First-principles data

| Crystal | Symmetry | System | Method | Remark | Total magnetic moment per atom [μB per atom] | experiment |
|---|---|---|---|---|---|---|
| hcp Ni | - | - | GGA-PBEsol | - | 0.65 | Ni (Fm-3m): saturation moment per atom 0.616 μB (near 0 K) |
| MnGeO3 | Pmma | - | HSE | not the ground state | 1.00 | - |
| orthorhombic Pt2EuSrGe6 | No. 38 | - | PBEsol+U | - | 0.70 | - |
| L12 FePd3 | Pm-3m | - | LDA | - | 1.05 | saturation moment per atom 1 μB (Cu3Au type, approximate value) |
| CoPd3 | Pm-3m | - | HSE | - | 0.84 | CoPd3 (alloy, Fm-3m): saturation moment per atom 0.85 μB (magnetic induction) |
| CoMn | P4/mmm | - | PBEsol+SOC | - | 0.62 | - |
| cubic BiPdDy | No. 216 | - | HSEsol | not the ground state | 1.66 | - |
| cubic Tl2MoNaF6 | No. 225 | (111)-plane biaxial strain: +1% | r2SCAN+rVV10 | - | 0.30 | - |
| hexagonal VZrAs2 | No. 186 | - | optB88-vdW | not the ground state | 0.43 | - |
| cubic WVSr2O6 | No. 225 | - | HISS | not the ground state; doubtful: the cell isn't fully relaxed | 0.30 | - |
| rhombohedral PtMnF6 | No. 148 | [11-20] axis strained by +3%, remaining dimensions unchanged | HISS | - | 0.00 | - |
| tetragonal Mn3Al2Zr | No. 123 | - | r²SCAN | - | 1.56 | - |
| Cu2CoGeSe4 | I-42m | - | GGA-PBEsol | - | 0.00 | - |
| Co2NiGa | F-43m | - | PBEsol+SOC | - | 0.76 | - |
| cubic ZrMnF6 | No. 225 | at the lattice parameters of MnTiF6 | r²SCAN | - | 0.62 | - |
| anhydrous copper nitroprusside (CuFeC5N6O) | - | (001)-plane biaxial strain: +2.4% | GGA-PBEsol | - | 0.07 | - |
| monoclinic InFeAg2O4 | No. 12 | - | r²SCAN | - | 0.00 | - |
| LiRuF6 | P312 | +2% biaxial strain in the (11-20) plane | GGA-PBEsol | - | 0.38 | - |
| MgMnC2O6 | R-3 | - | HSE | - | 0.50 | - |
| tetragonal Ir3Fe | No. 123 | (001)-plane biaxial strain: +2.25% | r²SCAN | - | 0.00 | - |
| Sc3Co2Sn | P4/mmm | - | GGA-PBEsol | - | 0.05 | - |
| Mn2As2O7 | C2/m | - | r²SCAN | not the ground state | 0.91 | - |
| tetragonal CoZn3N | No. 123 | ε_[001] = +1%, uniaxial | r²SCAN | - | 0.18 | - |
| cubic Co4IrTa | No. 216 | - | PBEsol+SOC | - | 0.92 | - |
| trigonal Mo2VS3Se3 | No. 156 | - | GGA-PBEsol | doubtful | 0.07 | - |
| monoclinic Ir2Cr | No. 12 | - | HSE | - | 0.00 | - |
| orthorhombic Pt5V | No. 65 | at the lattice parameters of TiPt5 | HSEsol | - | 0.18 | - |
| trigonal Co3Fe2Ge | No. 164 | [0001] axis strained by -3%, remaining dimensions unchanged | MS-PBEl | - | 1.76 | - |
| RuGe | P6/mmm | on the lattice of FeGe | HSE | - | 0.48 | - |
| GdTaO4 | P2/c | - | PBEsol+SOC | - | 1.16 | GdTaO4 (C2/c): saturation moment per atom 1.147 μB (powder, saturating magnetisation at 2 K and 9 T) |
| rhombohedral CrAuS2 | No. 166 | (10-10)-plane biaxial strain: -1% | r²SCAN | - | 0.00 | - |
| Fe5NiGa2 | I4/mmm | - | vdW-DF-cx | - | 1.49 | - |